Simulation summary

Task: estimate the r2SCAN result for Cu₂CdSiSe₂S₂ (space group No. 5).
Answer: volume 20.6 Å3/atom

Task: estimate the r2SCANh result for the strontium calcium bismuth oxide Sr₇CaBi₁₂O₃₈ (space group No. 146).
Answer: volume 15.6 Å3/atom

Q: What does HSE06 give for defect chalcopyrite ZnGa2Te4 (space group I-4)?
A: The volume is 31.0 Å3/atom.

Task: estimate the r2SCAN result for Li₅GeAs₃ (space group No. 12) (no spin).
Answer: volume 18.4 Å3/atom

Task: estimate the r2SCAN+rVV10 result for Cs₈K₈Pb₁₅IrCl₄₈ (space group No. 1).
Answer: volume 32.5 Å3/atom

Q: What does r2SCAN+rVV10 give for K₂CoCr₄O₁₄·2H₂O (space group No. 2)?
A: The volume is 12.9 Å3/atom.

Q: What does r2SCAN give for RaSi4O9 (space group P321)?
A: The volume is 12.0 Å3/atom.

Q: What does r2SCAN give for the silver oxide Ag₂O₃ (space group No. 43)?
A: The volume is 12.5 Å3/atom.
As measured, Ag2O3 (Fdd2) has a volume of 12.36 Å³/atom (diffraction).

Task: estimate the r2SCAN result for Hf₄Ru₅In intermetallic (space group No. 166).
Answer: volume 16.7 Å3/atom

Task: estimate the r2SCAN result for Li₂Sc₂B₂TeO₁₀ (space group No. 14).
Answer: volume 10.3 Å3/atom

Task: estimate the r2SCAN result for La₂Ni₂Cd intermetallic (space group No. 65).
Answer: volume 23.0 Å3/atom

Q: What does r2SCANh give for Sr24W7SbO48 (space group P-1)?
A: The volume is 14.3 Å3/atom.

Q: What does r2SCAN give for ScMgIr₂ intermetallic (space group No. 123)?
A: The volume is 15.6 Å3/atom.

Q: What does r2SCAN+rVV10 give for Bi2GeTe4 (space group R-3m)?
A: The volume is 32.5 Å3/atom.
Measurements on it find a volume of 29.61 Å³/atom (diffraction).

Q: What does r2SCAN+U give for the lithium magnesium nickel oxide LiMg₂₄Ni₇O₃₂ (space group No. 123)?
A: The volume is 9.2 Å3/atom.

Task: estimate the r2SCAN+rVV10 result for Cu₈Hg₃TaSi₄Te₈Se₈ (space group No. 5).
Answer: volume 24.7 Å3/atom

Task: estimate the r2SCAN result for the strontium manganese gallium oxide Sr₂MnGaO₅ (space group No. 46).
Answer: volume 13.3 Å3/atom
Experiment gives it a volume of 13.32 Å³/atom (diffraction).

Task: estimate the r2SCAN result for the titanium niobium germanide Ti₄NbGe₃ (space group No. 162).
Answer: volume 16.4 Å3/atom

Task: estimate the r2SCAN result for ScRh₇ intermetallic (space group No. 225).
Answer: volume 14.2 Å3/atom

Q: What does r2SCAN give for Rb2InGe4As7 (space group Amm2)?
A: The volume is 28.5 Å3/atom.

Q: What does HSE06 give for LiFeGeO₄ (space group No. 146)?
A: The volume is 12.9 Å3/atom.

Task: estimate the r2SCAN+rVV10 result for BiAsTeSe2 (space group R3m).
Answer: volume 27.8 Å3/atom

Q: What does r2SCANh give for Sn₈Nb₇O₂₄(AsO₄) (space group No. 8)?
A: The volume is 14.1 Å3/atom.

Q: What does r2SCAN+U+rVV10 give for double perovskite La₂NiTiO₆?
A: The volume is 12.1 Å3/atom.